Calculated properties

PBE predicts that GaAlO3 (R32) has an elastic constant C33 of 381.3 GPa, an elastic constant C44 of 94.88 GPa, a Poisson's ratio (Hill average) of 0.280, a longitudinal speed of sound in a polycrystal of 8.431 km/s, a transverse speed of sound in a polycrystal of 4.660 km/s and an elastic Debye temperature of 732.3 K.

PBEsol predicts that CrB2 (P63/mmc) has an elastic constant C33 of 699.5 GPa, an elastic constant C44 of 250.1 GPa, a Poisson's ratio (Hill average) of 0.175, a longitudinal speed of sound in a polycrystal of 10.91 km/s, a transverse speed of sound in a polycrystal of 6.847 km/s and an elastic Debye temperature of 1138 K. Measurements on CrB2 (P6/mmm) find a Poisson's ratio of 0.207 (300 K, Hill average of measured elastic constants) and a Debye temperature of 690 K (calorimetric, low temperature, acoustic modes only convention, low-temperature heat capacity).

WC gives Mg2Lu (P6_3/mmc) an elastic constant C33 of 88.00 GPa, an elastic constant C44 of 22.53 GPa and a Poisson's ratio (Hill average) of 0.355.

LDA gives WZ InP an elastic constant C33 of 138.1 GPa, an elastic constant C44 of 27.56 GPa, a Poisson's ratio (Hill average) of 0.296, a Vickers hardness (empirical estimate) of 5.046 GPa, a longitudinal speed of sound in a polycrystal of 4.863 km/s and a transverse speed of sound in a polycrystal of 2.616 km/s. Experimentally, InP (F-43m) has a microindentation hardness of 4.1 GPa, a longitudinal speed of sound of 5.13 km/s and a transverse speed of sound of 3.1 km/s. Experimentally, InP (zincblende, F-43m) has a Poisson's ratio of 0.369 (single crystal, 300 K, stress and transverse strain within {111} plane, from measured elastic constants, ultrasonic wave velocities).

PBEsol gives K3Ta2NbO9 (P4/mmm) an elastic constant C33 of 441.4 GPa and an elastic constant C44 of 97.71 GPa.

PBE+D3(BJ) predicts that delafossite AgInO2 (R-3m) has an elastic constant C33 of 291.5 GPa and an elastic constant C44 of 5.14 GPa.

GFN1-xTB (tight binding) predicts that ordered Si0.5Ge0.5 (R3) has an elastic constant C33 of 152.3 GPa and an elastic constant C44 of 30.35 GPa.

vdW-DF-cx gives ReSSe (P-3m1) an elastic constant C33 of 66.34 GPa, an elastic constant C44 of 17.17 GPa and a Poisson's ratio (Hill average) of 0.277.

r²SCAN+rVV10 predicts that InAlSb2 (P-4m2) has an elastic constant C33 of 75.18 GPa, an elastic constant C44 of 34.12 GPa, a Poisson's ratio (Hill average) of 0.280, a Vickers hardness (empirical estimate) of 4.020 GPa, a longitudinal speed of sound in a polycrystal of 4.169 km/s and a transverse speed of sound in a polycrystal of 2.303 km/s.

PBEsol gives Cd2ZnSe3 (P3m1) an elastic constant C33 of 96.09 GPa, an elastic constant C44 of 15.79 GPa, a Poisson's ratio (Hill average) of 0.352, a longitudinal speed of sound in a polycrystal of 3.782 km/s, a transverse speed of sound in a polycrystal of 1.806 km/s and an elastic Debye temperature of 203.5 K.

PBEsol gives YLuO3 (P3m1) an elastic constant C33 of 192.2 GPa, an elastic constant C44 of 91.64 GPa, a Poisson's ratio (Hill average) of 0.358, a longitudinal speed of sound in a polycrystal of 5.270 km/s, a transverse speed of sound in a polycrystal of 2.480 km/s and an elastic Debye temperature of 356.0 K.

PBE predicts that Cs3Cl2Br (P-6m2) has an elastic constant C33 of 24.67 GPa and an elastic constant C44 of 5.79 GPa.

PBEsol gives wurtzite AlN (P63mc) an elastic constant C33 of 357.3 GPa, an elastic constant C44 of 110.8 GPa, a Poisson's ratio (Hill average) of 0.253, a Vickers hardness (empirical estimate) of 18.01 GPa, a longitudinal speed of sound in a polycrystal of 10.54 km/s and a transverse speed of sound in a polycrystal of 6.059 km/s. Experiment gives AlN (P63mc) a C33 of 395 GPa (wurtzite), a C44 of 124.6 GPa (single crystal, ultrasonic pulse-echo), a Poisson's ratio of 0.237 (isotropic average of measured elastic constants), a Vickers hardness of 12 GPa (wurtzite, ceramic, 298 K), a longitudinal speed of sound of 10.45 km/s (ceramic, sintered, 4-6 um grains, 1-2% voids) and a transverse speed of sound of 6.36 km/s.

r2SCAN gives YAlO3 (R32) an elastic constant C33 of 240.1 GPa, an elastic constant C44 of 77.93 GPa, a Poisson's ratio (Hill average) of 0.311, a longitudinal speed of sound in a polycrystal of 7.863 km/s, a transverse speed of sound in a polycrystal of 4.120 km/s and an elastic Debye temperature of 610.1 K. In experiments on YAlO3 (perovskite structure, Pnma), the longitudinal speed of sound is 8.12 km/s (polycrystal) and the transverse speed of sound is 4.57 km/s (polycrystal).

PBE predicts that Ge (P4_32_12) has an elastic constant C33 of 73.00 GPa, an elastic constant C44 of 43.41 GPa, a Poisson's ratio (Hill average) of 0.181, a Vickers hardness (empirical estimate) of 6.325 GPa, a longitudinal speed of sound in a polycrystal of 4.383 km/s and a transverse speed of sound in a polycrystal of 2.736 km/s. Experimentally, Ge (Fd-3m) has a Poisson's ratio of 0.28, a longitudinal speed of sound of 5400 m/s, or 5.4 km/s (low frequency) and a transverse speed of sound of 3.1 km/s (293 K). Experimentally, Ge (diamond, Fd-3m) has a Knoop hardness of 780 kgf/mm² (300 K).

r2SCAN gives CuAu-I ordered InGaAs2 (P-4m2) an elastic constant C33 of 99.04 GPa, an elastic constant C44 of 46.39 GPa, a Poisson's ratio (Hill average) of 0.262, a Vickers hardness (empirical estimate) of 5.460 GPa, a longitudinal speed of sound in a polycrystal of 4.542 km/s and a transverse speed of sound in a polycrystal of 2.579 km/s.

PBEsol gives GaF3 (R-3c) an elastic constant C33 of 128.6 GPa, an elastic constant C44 of 66.53 GPa, a Poisson's ratio (Hill average) of 0.113, a longitudinal speed of sound in a polycrystal of 4.777 km/s, a transverse speed of sound in a polycrystal of 3.155 km/s and an elastic Debye temperature of 451.4 K.

PBEsol gives wurtzite MgO (with the lattice vectors of ZnO) an elastic constant C33 of 175.4 GPa, an elastic constant C44 of 48.91 GPa, a Poisson's ratio (Hill average) of 0.326, a longitudinal speed of sound in a polycrystal of 8.198 km/s, a transverse speed of sound in a polycrystal of 4.168 km/s and an elastic Debye temperature of 609.8 K. Experimentally, unstrained MgO (Fm-3m) has a Poisson's ratio of 0.18 (295 K, Voigt-Reuss-Hill average of measured elastic constants) and a longitudinal speed of sound of 9.57 km/s. Experimentally, unstrained MgO (periclase, Fm-3m) has a transverse speed of sound of 6.01 km/s (298 K, isotropic average from elastic moduli) and a Debye temperature of 942 K (298 K, from elastic constants, from room-temperature elastic data).

GFN1-xTB (tight binding) predicts that BN (P-6m2) (started as P-6m2) has an elastic constant C33 of 9.97 GPa, an elastic constant C44 of 0.37 GPa and a Poisson's ratio (Hill average) of 0.240. In the lab, BN (cubic, F-43m) shows a Poisson's ratio of 0.12 (polycrystal, 298 K).

PBEsol gives Ga2AlAsSb2 (P3m1) an elastic constant C33 of 114.9 GPa and an elastic constant C44 of 29.56 GPa.

r2SCAN predicts that ordered CdTe0.25Se0.5S0.25 (P-42m) has an elastic constant C33 of 62.66 GPa, an elastic constant C44 of 21.71 GPa, a Poisson's ratio (Hill average) of 0.366, a longitudinal speed of sound in a polycrystal of 3.612 km/s, a transverse speed of sound in a polycrystal of 1.662 km/s and an elastic Debye temperature of 180.4 K.

r²SCAN+D3(BJ)-ATM gives rutile HfO2 an elastic constant C33 of 491.8 GPa and an elastic constant C44 of 109.7 GPa.

PBEsol predicts that Ta2CP (P63/mmc) has an elastic constant C33 of 446.7 GPa, an elastic constant C44 of 221.4 GPa, a Poisson's ratio (Hill average) of 0.239, a longitudinal speed of sound in a polycrystal of 6.093 km/s, a transverse speed of sound in a polycrystal of 3.568 km/s and an elastic Debye temperature of 497.9 K.

PBE gives corundum-type In2O3 (R-3c) an elastic constant C33 of 198.0 GPa and an elastic constant C44 of 55.52 GPa.

r²SCAN+D4 gives CsCdSb (P4/nmm) an elastic constant C33 of 29.85 GPa, an elastic constant C44 of 5.49 GPa, a Poisson's ratio (Hill average) of 0.295, a longitudinal speed of sound in a polycrystal of 2.465 km/s, a transverse speed of sound in a polycrystal of 1.330 km/s and an elastic Debye temperature of 133.2 K.

PBE predicts that CdPtCl6 (R-3) has an elastic constant C33 of 67.60 GPa, an elastic constant C44 of 17.19 GPa, a Poisson's ratio (Hill average) of 0.318, a longitudinal speed of sound in a polycrystal of 3.518 km/s, a transverse speed of sound in a polycrystal of 1.817 km/s and an elastic Debye temperature of 212.8 K.

PBE gives rhombohedral AlF3 an elastic constant C33 of 154.9 GPa and an elastic constant C44 of 59.20 GPa.

PBEsol gives LaPd2Al3 (P6/mmm) an elastic constant C33 of 215.4 GPa, an elastic constant C44 of 59.72 GPa, a Poisson's ratio (Hill average) of 0.285, a longitudinal speed of sound in a polycrystal of 5.409 km/s, a transverse speed of sound in a polycrystal of 2.965 km/s and an elastic Debye temperature of 374.1 K.

r2SCAN predicts that SrAlSiH (P3m1) (with the lattice vectors of SrAlGeH) has an elastic constant C33 of 69.56 GPa, an elastic constant C44 of 41.01 GPa, a Poisson's ratio (Hill average) of 0.179, a longitudinal speed of sound in a polycrystal of 5.998 km/s, a transverse speed of sound in a polycrystal of 3.750 km/s and an elastic Debye temperature of 457.6 K.

PBEsol predicts that AlSc2N3 (P-3m1) has an elastic constant C33 of 483.7 GPa and an elastic constant C44 of 146.7 GPa.

PBE+D3(BJ) gives WSTe (R3m) an elastic constant C33 of 69.78 GPa, an elastic constant C44 of 22.41 GPa and a Poisson's ratio (Hill average) of 0.215.

r2SCAN gives AlB2-type ZrB2 (P6/mmm) an elastic constant C33 of 441.5 GPa, an elastic constant C44 of 257.1 GPa, a Poisson's ratio (Hill average) of 0.131, a longitudinal speed of sound in a polycrystal of 9.617 km/s, a transverse speed of sound in a polycrystal of 6.267 km/s and an elastic Debye temperature of 940.5 K. As measured, ZrB2 (P6/mmm) has a C33 of 436 GPa (single crystal, 300 K, rectangular parallelepiped resonance), a C44 of 247.5 GPa (single crystal, 300 K), a Poisson's ratio of 0.15 (hexagonal) and a Debye temperature of 585 K (calorimetric, low temperature, acoustic modes only convention, low-temperature heat capacity).